Computed values

Compound; Space group; Functional; Cell volume per atom [Å3/atom]; experiment
terbium oxyselenide; P-3m1, trigonal; DFT-PBE; 17.8; -
PdMnKBr5; P21/m, monoclinic; r²SCAN+U+rVV10; 29.5; -
FeTl3F6; P21/c, monoclinic; r²SCAN+rVV10; 17.8; -
Al3SbO6; P-3, trigonal; r²SCAN+rVV10; 11.1; -
VLiF3; Fddd, orthorhombic; r²SCAN+rVV10; 11.4; -
YNaI2Br2; P2/m, monoclinic; DFT-PBE; 54.4; -
Cs2AuSn2; I-4; DFT-r2SCAN; 50.7; -
HBO; R32, rhombohedral; DFT-r2SCAN; 13.9; -
ScTlTe2; R-3m, rhombohedral; DFT-PBE; 32.1; -
Hg2IBr; I4mm, tetragonal; r²SCAN+D4; 33.6; -
KAs2Te; Pnma, orthorhombic; r²SCAN+rVV10; 32.2; -
TiMgAc2O6; C2/m, monoclinic; DFT-r2SCAN; 12.7; -
Zr4BeC4; P3m1; DFT-r2SCAN; 12.2; -
TaSnS2; P63/mmc, hexagonal; DFT-PBE; 21.4; volume 20.49 Å³/atom (diffraction)
Al2OsCo; Fm-3m, cubic; DFT-r2SCAN; 12.5; -
Mn5Cs2O9; P-3m1, trigonal; r²SCAN+U; 14.1; -